aurostibite (AuSb2), at 8 GPa / PBEsol (remark: without LO-TO splitting) / ω_max(Γ): 190 cm⁻¹
GaP, under biaxial strain of +1.6% in the (001) plane / PBEsol (remark: without LO-TO splitting) / ω_max(Γ): 349 cm⁻¹ [lab value: unstrained GaP (zinc blende, F-43m): highest zone-centre phonon = 367 cm⁻¹ (Raman spectroscopy)]